Computed values

Compound, Space group, Case, Functional, Result, experiment
ε-SnAg3, -, +2.4% biaxial strain in the (001) plane, PBEsol, average volume per atom 18.5 A^3/atom, unstrained SnAg3 (Pmmn): volume 18.49 Å³/atom (diffraction)
GeSSe, -, "sheet, +1.5% biaxial strain in its plane", PBE, strain energy Es 4.218 meV atom⁻¹; mean normal membrane stress (tension positive) 1.417 N/m, -
InB2P3, R3, +2% biaxial strain in the (11-20) plane, PBE, average volume per atom 16.7 A^3/atom, -
AgAl3, Cmmm, +0.8% uniaxial strain along [010], PBEsol, a-axis lattice constant 5.634 angstrom; b-axis length 8.067 angstrom; c-axis length 2.875 angstrom; volumetric mass density 4.798 g/cm^3; average nearest-neighbor distance ⟨dNN⟩ 2.817 angstrom; d_min(Al–first shell) 2.817 angstrom, -
AgInO, P4/mmm, -, LDA, single-crystal elastic constant C44 0.26 GPa, -
Al2LaP, P6222, -, MACE-MPA-0 (machine-learned potential), formation energy -0.44 eV per atom, -
rhombohedral Sb2Se3, R-3m, -, LDA, formation energy -0.23 eV per atom, "Sb2Se3 (phase not stated): formation enthalpy -0.2757 eV/atom (298.15 K, derived from enthalpy of mixing at 935 K, liquid mixing calorimetry)"
Pt3Hf5Si8, Pm, -, LAK, electronic DOS in a window of about ±0.4 eV centered on the Fermi energy 0.322 states/eV per atom, -